First-principles data

## Ta4Nb4Mo (space group I4/mmm, #139)
GGA-PBEsol results
computed band gap: 0.00 eV

## MnCo3Fe2Ni2 (space group P-4m2, #115)
LDA results
remark: not the ground state; doubtful
lowest optical phonon at the zone centre (negative if imaginary): 168.7 cm⁻¹

## Y4CuZnGa2 (space group R-3m, #166)
GGA-PBEsol results
formation energy: -0.48 eV per atom

## BTe3O3F15 (space group P63/m), +3% biaxial strain in the (0001) plane, other dimensions held
evGW0@r²SCAN results
computed smallest direct gap: 9.746 eV

## HfPt2Se6 (space group C2/m)
r²SCAN+rVV10 results
formation energy: -0.77 eV per atom

## ScNbO4 (space group Cmmm, #65)
evGW0@r²SCAN results
computed smallest direct gap: 3.936 eV
measured: ScNbO4 (monoclinic wolframite-type, P2/c): band gap = 4.8 eV (powder, UV-vis diffuse reflectance)

## ordered In0.2Ga0.4Al0.4P (space group C2221, #20)
r²SCAN results
mean electron effective mass: 0.36 electron masses

## YTiVIr2 (space group I-4m2, #119)
LAK results
remark: doubtful: it includes the strain energy of another functional's geometry
formation energy: -0.86 eV per atom

## Ba2FeTaO6 (space group P4/mmm, #123), (001)-plane biaxial strain: -1.6%
r²SCAN results
remark: not the ground state
volume: 13.3 Å³ per atom

## Hf2Co (space group I4/mcm, #140)
SG4 results
computed band gap: 0.00 eV
measured: Hf2Co (E9_3, Fd-3m): band gap = 0 eV (a metal, no gap)

## ordered Sn0.4Ge0.6Se (space group Immm, #71), (001)-plane biaxial strain: -3%
vdW-DF2 results
energy relative to the unstrained cell: 15.17 meV/atom
mean in-plane stress, positive in tension: -2.981 GPa

## W2NbGe2 (space group P4/mbm, #127)
MS1 results
remark: doubtful: it includes the strain energy of another functional's geometry
formation energy: 0.11 eV per atom

## face-centered cubic Ar
r²SCAN+D3(BJ) results
mean electron effective mass: 0.57 electron masses
measured: electron mass = 0.5 m_e (solid, from Wannier series of Xe impurity, impurity exciton spectra)

## BaBiN3 (space group Pm-3m, #221)
GGA-PBEsol results
bulk modulus: 97 GPa

## V3In (space group P63/mmc, #194)
vdW-DF3-opt2 results
remark: doubtful: the average over energy may be far from the value at the Fermi level itself, and can even change the other way
density of states within about 0.2 eV of the Fermi level: 1.470 states/eV per atom

## AuSi4As2 (space group C2/m, #12)
PET-OMat-S (machine-learned potential) results
remark: without LO-TO splitting
highest zone-center phonon frequency: 454 cm⁻¹

## ScOs2 (space group Fd-3m)
MACE-MPA-0 (machine-learned potential) results
volume: 16.9 Å³ per atom

## TlInBiH (space group P3m1, #156)
r²SCAN+rVV10 results
hole mass (harmonic mean over directions): 0.238 m_e
shear modulus (Hill average): 18.15 GPa
Young's modulus (Hill average): 45.09 GPa
elastic constant C11: 71.84 GPa
elastic constant C12: 25.66 GPa

## C3H5AuClN (space group P21/m, #11), under 0.5 GPa pressure
MACE-MPA-0+D3(BJ) (machine-learned potential) results
remark: without LO-TO splitting
highest zone-center phonon frequency: 3084 cm⁻¹

## Sn3Cd2SeTe4 (space group R3m, #160)
HSE results
density of states within about 0.2 eV of the Fermi level: 0.043 states/eV per atom

## TiSn2Pt2Se10 (space group C2/m, #12)
rev-vdW-DF2 results
density of states within about 0.4 eV of the Fermi level: 0.264 states/eV per atom

## Sr4SbAsBr2 (space group I-4m2)
r²SCAN0 results
computed smallest direct gap: 2.680 eV

## ordered In0.1Ga0.1Al0.8As0.4Sb0.6 (space group Pm, #6)
PET-MAD-S 1.6 (machine-learned potential) results
formation energy: -0.35 eV per atom

## Pb3SnSeTe2S (space group Pmm2, #25), (001)-plane biaxial strain: -0.8%
r²SCAN results
remark: doubtful: the cells may differ in a second way, such as a distortion that only some of them made, so their differences needn't come from the stated change
computed band gap: 0.23 eV